Simulation summary

Formula; Symmetry; Case; Functional; Remark; Result; observed
Bi₂Pb₂O₅; P2₁/c; -; DFT (PBEsol); -; computed direct gap E_g,dir 1.786 eV; -
silica; I4₁/amd; -; revPBE; -; computed band gap E_g 5.83 eV; SiO2 (quartz, P3121): band gap = 9.0 eV (approximate)
rhombohedral germanium telluride; -; -; PET-OMat-S (machine-learned potential); -; incompressibility 29 GPa; bulk modulus = 36.7 GPa (resonant ultrasound spectroscopy at room temperature)
HfN; P63/mmc; +0.5% biaxial strain in the (0001) plane; PET-OMat-S (machine-learned potential); -; "ΔE vs. the undeformed cell 0.988 meV per atom; average in-plane stress (tensile positive) 2.687 GPa"; -
ordered Zr₀.₅Hf₀.₅Se₂; P4̄m2; -; GW (G0W0@PBE); -; computed direct gap E_g,dir 0.853 eV; -
YGa2AlN4; I-4m2; -; r2SCAN meta-GGA; -; harmonic average of the effective mass of holes over crystal directions 0.378 m0; -
ordered Sn₀.₅Si₀.₅C; P4̄m2; biaxially strained by +2.4% in the (001) plane; DFT (PBE); -; "min. optical phonon freq. at Γ (imag. as negative) 232.2 cm-1; mean high-frequency relative permittivity 8.841; directionally averaged long-wavelength refractive index 2.973"; -
Al₃AgNi; P3m1; biaxially strained by +2.4% in the (0001) plane; EAM (force field); doubtful: it relaxed to a cell whose proportions differ from the given one's by over 8%; "ΔE vs. the undeformed cell 2.092 meV per atom; average in-plane stress (tensile positive) 0.635 GPa"; -
AgIn₂Sr; P4/mmm; uniaxially strained by +3% along [100]; PET-OMat-S (machine-learned potential); -; cell volume per atom 26.7 Å3/atom; -
HfSi₅Ge₆; Cm; -; r2SCAN meta-GGA; doubtful: the gap is so narrow that the bands may be crossed or inverted; computed direct gap E_g,dir 0.428 eV; -
NbHfN₂; P3m1; with the lattice vectors of TaNbN₂; DFT (PBE); -; "density of states N(E) averaged over approximately E_F ± 0.2 eV 0.722 states/eV per atom; Fermi velocity averaged over the Fermi surface 2.968 10⁵ m/s"; -
RbCsGeBr₃I₃; C2; -; PET-OMAD-S (machine-learned potential); -; formation energy from the elements -1.08 eV/atom; -